Simulation summary

formula	symmetry	system	method	remark	result	experimental value
α-quartz GeO2	-	(0001)-oriented surface, d_slab = 19.0 Å	r²SCAN	-	electron affinity χ 4.5 eV	-
Fe2NiC	Cc	-	r²SCAN	-	net magnetic moment μ 1.2 Bohr magnetons per atom	-
YbMg2Sb2	P-3m1	-	GGA-PBEsol	doubtful	enthalpy of formation -0.7 eV atom⁻¹	-
PtAuSn8	-	(010) slab, ca. 12 Å thick, in the ordered crystal's own setting, outermost Sn sites occupied by Ge	r²SCAN+rVV10+SOC	doubtful	density of states within about 0.2 eV of the Fermi energy 0.321 states/eV per atom	-
rock-salt HfC	Fm-3m	(001)-oriented surface, d_slab = 13.8 Å	WC	-	workfunction 4.0 eV	HfC (Fm-3m): work function = 3.3 eV (approximate value)
NbAs	I41md	(110) surface, 6.1 Å film	GGA-PBE	-	theoretical band-gap energy 0.0 eV	bulk NbAs (I41md): band gap = 0 eV (metallic, no gap)
beta-GaTe	-	-	PBE+D3(BJ)	-	density of states within about 0.2 eV of the Fermi energy 0.018 states/eV per atom	-
SnSiO4	Cmmm	(010)-oriented surface, d_slab = 12.9 Å	HSE06@PBE	-	ionization energy 8.6 eV	-
Zr2SnPtS8	C2/m	two-dimensional crystal, 2 ML	CHGNet 0.3.0+D3(BJ) (machine-learned potential)	-	cleavage energy 0.5 J/m^2	-
Ga4P2AsSb	R3m	(11-20) surface, 10.0 Å film	GGA-PBEsol	-	theoretical band-gap energy 0.6 eV	-
CdZnO2	R3m	neutral O_i, simulation box of 28 atoms	GGA-PBEsol	-	largest displacement of a host atom 0.871 Å	-
PdNi	R-3m	(10-10)-oriented surface, d_slab = 3.8 Å	GGA-PBEsol	-	workfunction 5.0 eV	-
MgPtO2	R-3m	Li substituting for Pt, 1 in 7	GGA-PBE	-	unit-cell parameter a 3.045 Å; c lattice constant 18.04 Å; mean dopant-site bond length (CN = 2) 1.819 Å; relative variation of the volume per atom 3.335 %	-
Sc2InN3	P-3m1	(10-10)-oriented surface, d_slab = 8.5 Å	GGA-PBE	-	theoretical band-gap energy 0.2 eV	-
Ge3Si3N8	R-3m	neutral Ge_Si (4-fold site), 28-atom cell, μ_i = μ_i(pure element)	LDA	doubtful: it includes the strain energy of another functional's geometry	energy of formation 2.1 eV	-
Ga3P2Sb	I-4m2	-	GGA-PBEsol	-	unit-cell parameter a 4.004 Å; c lattice constant 16.96 Å	-
PbZnO2	P21/m	(010) surface, 9.2 Å film	GGA-PBEsol	doubtful: the cells may differ in a second way, such as a distortion that only some of them made, so their differences needn't come from the stated change	theoretical E_g (direct) 2.417 eV	-
zinc-blende SiGe	-	-	GFN1-xTB (tight binding)	-	bulk elastic modulus 76 GPa	-
In3Al3Sb5P	Cm	-	HSE	-	theoretical band-gap energy 1.4 eV	-
ScGa3N4	Pm-3m	-	GGA-PBEsol	-	cell volume per atom 10 A^3/atom	-
K	Im-3m	(111) surface, 10.6 Å film	RPBE	-	workfunction 2.2 eV	K (bcc, Im-3m): work function = 2.22 eV (photoelectric)
AlGa2N3	Fmm2	two-dimensional crystal, 2 ML	PBEsol0	-	theoretical band-gap energy 4.1 eV	AlGa2N3 (alloy, P63mc): band gap = 4.09 eV (film, photoluminescence peak)
Pb2SSe	R-3m	(11-20)-oriented surface, d_slab = 4.3 Å	HSE03	-	ionization energy 5.2 eV	-
Al2CS	R3m	(11-20) surface, 8.5 Å film	GGA-PBE	-	workfunction 4.0 eV	-